Simulation summary

Calculations on PtAu (R-3m, #166) with r²SCAN+rVV10 yield a mean atomic volume of 16.1 Å³ per atom.

In experiments on Si (Fd-3m), the volume is 20.02 Å³/atom (diffraction). Calculations on hexagonal diamond Si (P63/mmc, #194) with WC yield a mean atomic volume of 20.3 Å³ per atom.